Simulation summary

C$_{12}$H$_{20}$CoN$_{2}$O$_{12}$ in No. 12, P = 2 GPa
functional: r2SCAN+rVV10
largest local magnetic moment (spin contribution): 2.667 μB

SiO$_{2}$ in No. 19, +2% (010) biaxial strain
functional: HSE06 hybrid DFT
calculated direct band gap: 7.435 eV
lab value: unstrained SiO2 (P42/mnm): optical gap 8.75 eV (single crystal, 290 K, optical absorption threshold)

ZrCu$_{6}$Al in No. 123, keeping the ZrPt$_{6}$Al lattice
functional: MGGAC
DOS near E$_{F}$ (about ±0.2 eV): 0.543 states/eV per atom

Ca$_{2}$HfTiO$_{6}$ in No. 87, P = 3 GPa
functional: HSE06 hybrid DFT
remark: doubtful
orientationally averaged effective hole mass (harmonic average): 0.716 m_e

Mo4Pt5Pd in P4/mmm
functional: r2SCAN+SOC
mean atomic volume: 15.1 A^3/atom

Mo5W4 in P-3m1
functional: PET-OMat-S (machine-learned potential)
mean atomic volume: 16.0 A^3/atom

Ga$_{2}$Sc$_{3}$N$_{5}$ in No. 12, +1% (010) biaxial strain
functional: r2SCAN meta-GGA
electron effective mass m*: 0.49 m_e

Mg$_{2}$CdSn$_{3}$O$_{6}$ in No. 8
functional: vdW-DF2
formation energy from the elements: -1.84 eV per atom

chalcopyrite CuGaS$_{2}$ in No. 122
functional: PET-MAD-S 1.6+D3(BJ) (machine-learned potential)
bulk modulus B$_{0}$: 82 GPa
lab value: bulk modulus 96 GPa

FeCo$_{4}$In$_{5}$ in No. 123
functional: r2SCAN meta-GGA
magnetization M: 0.58 μB per atom

Sr2Zn3Al5 in P-4m2
functional: HSE06 hybrid DFT
remark: doubtful: it includes the strain energy of another functional's geometry
formation energy from the elements: -0.26 eV per atom

Al$_{5}$Ga$_{3}$N$_{8}$ in No. 21, ε_[100] = +0.75%, uniaxial
functional: HSE06 hybrid DFT
remark: doubtful
orientationally averaged effective hole mass (harmonic average): 0.739 m_e

CaPd5AlGa in I4mm
functional: MS0
calculated band gap: 0.00 eV

Cd$_{4}$HgZnS$_{6}$ in No. 156
functional: Stillinger-Weber (force field)
lowest optical phonon frequency at Γ (imaginary shown as negative): 37.57 cm^-1

HfZr$_{2}$Rh$_{3}$ in No. 71, -1.5% (001) biaxial strain
functional: r2SCAN meta-GGA
remark: doubtful
shortest center-to-vertex distance in the Hf coordination polyhedron: 2.684 angstrom
longest Hf–neighbour distance in the first coordination sphere: 2.708 angstrom

Ti4MnCu3 in P4/mmm
functional: r2SCAN meta-GGA
magnetization M: 0.33 μB per atom

Hf4B2GeZn in P-6m2
functional: HSE06 hybrid DFT
bulk modulus B$_{0}$: 107 GPa

KYbBr3 in Pm-3m
functional: HSE06 hybrid DFT
remark: 4f levels left out
calculated band gap: 5.07 eV

C$_{2}$H$_{6}$Br$_{5}$SeTa in No. 36
functional: r2SCAN+D3(BJ)
formation energy from the elements: -0.63 eV per atom

tetragonal BiOBr in No. 129, -4.5% equibiaxial strain in (001), other strain components zero
functional: GW (G0W0@PBE)
calculated direct band gap: 4.181 eV
median photon energy of the optical transitions: 7.252 eV
lab value: unstrained BiOBr (P4/nmm): smallest direct gap 3.0 eV (293 K, optical absorption)

C$_{18}$Br$_{2}$F$_{10}$N$_{2}$S$_{2}$ in No. 14
functional: DFT-LDA
calculated band gap: 2.35 eV

Co$_{5}$PbGe in No. 123
functional: HSEsol
remark: doubtful
mean atomic volume: 14.2 A^3/atom

C$_{27}$H$_{22}$N$_{2}$O in No. 2, P = 2 GPa
functional: TASK
orientationally averaged effective hole mass (harmonic average): 2.158 m_e

Ta2Ir5Co in Amm2
functional: GGA-PBEsol
formation energy from the elements: -0.60 eV per atom